compound, space group, case, method, remark, result, experimental value
WO3, P1, -1.5% biaxial strain in the (001) plane, PBE, -, energy difference ΔE with respect to the unstrained lattice 2.774 meV per atom; half-trace of the in-plane stress tensor (compression negative) -1.749 GPa, -
MgGeN2, P3m1, -, PBEsol, doubtful, d_min(N–first shell) 1.758 Å, -
NiSi, Pmmn, +1.2% uniaxial strain along [010], PET-OMat-S (machine-learned potential), -, V/N 12 A^3/atom, unstrained NiSi (Pnma): volume 12.10 Å³/atom (diffraction)
CaF2-type chromium dioxide, -, -, r2SCAN, -, magnetic moment 0.7 μB per atom, CrO2 (P42/mnm): saturation moment per atom 0.677 μB (extrapolated to 0 K)
Co2Ni3Si10, R-3m, -, PBEsol, -, mean density of states in a window of roughly ±0.4 eV centred on E_F 0.218 states/eV per atom, -
Pt2Si (diplatinum silicide), Fm-3m, -, SevenNet-l3i5 (machine-learned potential), -, VRH shear modulus G 16.70 GPa; Young's modulus E in the Hill approximation 48.80 GPa; elastic stiffness constant C11 217.9 GPa; elastic stiffness constant C12 203.3 GPa; elastic stiffness constant C44 28.80 GPa, -
Sn2S3Se, -, sheet, PBEsol, doubtful, EA 5.5 eV, -
LaYO3 (lanthanum yttrium oxide), P3m1, cell parameters taken from LaScO3, SevenNet-l3i5 (machine-learned potential), -, lowest optical phonon frequency at Γ (imaginary shown as negative) 118.0 cm-1, -
TiNbN2, C2/m, -2% (001) biaxial strain, PBE, -, mean density of states in a window of roughly ±0.4 eV centred on E_F 0.419 states/eV per atom, -
Sr3MgPtO6, R-3c, -1.6% [1-100] uniaxial strain, PBE, doubtful, effective mass of electrons 5.14 m0, -
Al4PAs3, R3m, -, r2SCAN, -, effective mass of electrons 0.32 m0, -
alpha-cristobalite germanium dioxide, -, -, PW91, -, V/N 16 A^3/atom, GeO2 (P42/mnm): volume 9.21 Å³/atom (diffraction)